QSGW run on LiYC in F-43m finished: theoretical smallest direct gap = 1.732 eV
HSE06+D3(BJ) run on CaSn₂N₂ in R-3m finished: theoretical smallest direct gap = 1.869 eV
LAK run on Cd₂SnSSe₂ in P3m1 finished: theoretical smallest direct gap = 1.551 eV
HSE06+D3 run on Ga₂TeSe in P-6m2, -2.4% strain applied along the [11-20] axis finished: theoretical smallest direct gap = 1.228 eV, E_strain = 4.442 meV atom⁻¹, longitudinal stress in uniaxial tension (+) or compression (−) = -2.462 GPa; vs experiment: GaTe0.5Se0.5 (alloy, monoclinic, C2/m): band gap 1.8 eV (nanostructure, photoluminescence)
evGW0@PBEsol run on Cu₂AlBSe₄ in I-4, ε = +3% along [001], all other strain components zero finished: theoretical smallest direct gap = 2.257 eV
GW (G0W0 from r²SCAN) run on SrAl₂S₄ in I422, (110)-plane biaxial strain: +1.6%, cell clamped out of plane finished: theoretical smallest direct gap = 5.649 eV
GLLB-SC run on KRb₂VO₄ in I-42m, P = 2.5 GPa finished: theoretical smallest direct gap = 6.030 eV
DD-RSH-CAM run on SiO₂ in Ibam, -1.2% strain applied along the [100] axis finished: theoretical smallest direct gap = 11.03 eV; vs experiment: unstrained SiO2 (P42/mnm): optical gap 8.75 eV (single crystal, 290 K, optical absorption threshold)
hybrid DFT (HSE06) run on In₂Al₃As₃P₂ in Imm2 finished: theoretical smallest direct gap = 1.922 eV
HSE06+D3 run on PH2F3 in Cmcm, at 2 GPa finished: theoretical smallest direct gap = 8.465 eV
rVV10 run on H4SnNBr3 in R3 finished: theoretical smallest direct gap = 2.263 eV
hybrid DFT (HSE06) run on CaFeO4 in I41/a finished: theoretical smallest direct gap = 3.084 eV, largest atomic spin magnetic moment = 1.480 Bohr magnetons
hybrid DFT (HSE06) run on LaSCl in Pnma finished: theoretical smallest direct gap = 2.734 eV
LAK run on Ag₂InGaO₄ in P-3m1 finished: theoretical smallest direct gap = 1.984 eV
DFT-PBEsol run on Cd₃ZnS₃Te in Pm, biaxially strained by -0.5% in the (010) plane finished: theoretical smallest direct gap = 0.789 eV
r²SCAN+D3(BJ) run on AlSCl in C2/m finished: theoretical smallest direct gap = 4.474 eV
DFT-PBEsol run on A-type Y₂O₃ in P-3m1, sheared by +1.8% between the [0001] and [11-20] axes finished: theoretical smallest direct gap = 4.536 eV; vs experiment: unstrained Y2O3 (bixbyite, Ia-3): band gap 5.5 eV
DFT-PBEsol run on scheelite-type ScVO4 in I41/a, +1.5% biaxial strain in the (001) plane finished: theoretical smallest direct gap = 2.383 eV; vs experiment: unstrained ScVO4 (I41/amd): optical gap 3.49 eV (77 K, lowest band of the luminescence excitation spectrum)
DFT-PBEsol run on Li₃Ag₂AuF₆ in C2/m finished: theoretical smallest direct gap = 1.812 eV
hybrid DFT (HSE06) run on Ba3As2P4N8O6 in P-1, +2.4% uniaxial strain along [001], other dimensions held finished: theoretical smallest direct gap = 5.223 eV, E_strain = 4.747 meV atom⁻¹, longitudinal stress in uniaxial tension (+) or compression (−) = 4.481 GPa
DD-r²SCANH run on Mg₃BN₃ in P4/mmm, -2.4% strain applied along the [001] axis finished: theoretical smallest direct gap = 1.787 eV
r²SCAN+D3(BJ) run on TiZrSnS₆ in Cm, (001)-plane biaxial strain: +1.6%, cell clamped out of plane finished: theoretical smallest direct gap = 1.014 eV
hybrid DFT (HSE06) run on In2Al3As2Sb3 in R3m finished: theoretical smallest direct gap = 0.259 eV
hybrid DFT (HSE06) run on RbAg₂F₃ in Immm finished: theoretical smallest direct gap = 3.248 eV